Na2LiVH6 (No. 225) | DFT (PBEsol) | average volume per atom: 10.1 A^3/atom
Ag3POTe3 (No. 8) | MACE-MPA-0 (machine-learned potential) | average volume per atom: 27.6 A^3/atom
SrTiO3 (No. 160) | PBEsol+U (remark: doubtful) | average volume per atom: 11.9 A^3/atom; vs expt.: SrTiO3 (Pm-3m): volume 11.91 Å³/atom (diffraction)
La2NiLiGe4 (No. 38) | SevenNet-0 (machine-learned potential) | average volume per atom: 20.2 A^3/atom